Calculated properties

Compound, Space group, System, lab value, Functional, Remark, Result
open-framework Si (Si24), Cmcm, uniaxial strain ε = -0.8% along [010], "unstrained Si (diamond cubic, Fd-3m): highest zone-centre phonon = 520 cm⁻¹ (single crystal, micro-Raman)", HSE06, without LO-TO splitting, maximum zone-center phonon frequency (no LO-TO splitting) 551 cm^-1
B₂NP, P3m1, -, -, PBEsol, -, average electron effective mass 0.41 m0
MgPd₅As, P4/mmm, -, -, PBEsol+DMFT, -, calculated band gap 0.00 eV
MgY₃N, Pm3̄m, (001) plane strained biaxially by +3%, -, PBEsol, -, energy difference ΔE with respect to the unstrained lattice 15.93 meV/atom; direction-averaged in-plane stress σ_ip (positive for tension) 3.542 GPa
10H-ZnS, P63mc, +1.5% biaxial strain in the (11-20) plane, "unstrained ZnS (10-layer polytype, P63mc): volume = 19.76 Å³/atom (diffraction)", r²SCAN, -, atomic volume 19.9 Å^3/atom
V₃CN₂, Amm2, at the lattice parameters of Ta₃CN₂, -, PBEsol, -, mean density of states in a window of roughly ±0.2 eV centred on E_F 0.347 states/eV per atom; direction-averaged ω_p 2.731 eV; direction-averaged ρλ 21.14 10⁻¹⁶ Ω m²
TaVNbRu, P4mm, on the lattice of TaVMoRu, -, mBEEF, -, calculated band gap 0.00 eV
Cd₂Zn₂S₃Te, R3m, (0001) plane strained biaxially by -3%, -, r2SCAN+D4, -, energy difference ΔE with respect to the unstrained lattice 14.82 meV/atom; direction-averaged in-plane stress σ_ip (positive for tension) -3.362 GPa
VNbN₂, Pmm2, -, -, LDA, doubtful: it includes the strain energy of another functional's geometry, formation energy per atom -1.76 eV/atom
LiTaTe₂, P6₃/mmc, -, -, PET-OMat-S (machine-learned potential), without LO-TO splitting, maximum zone-center phonon frequency (no LO-TO splitting) 275 cm^-1
MgZn₄Se₂Te₃, R3m, uniaxial strain ε = +1% along [11̄00], -, SevenNet-l3i5 (machine-learned potential), -, atomic volume 28.2 Å^3/atom
Bi₄Se₃O₄, Amm2, -, -, PBEsol, -, lowest zone-center optical phonon frequency (negative if imaginary) 37.33 cm^-1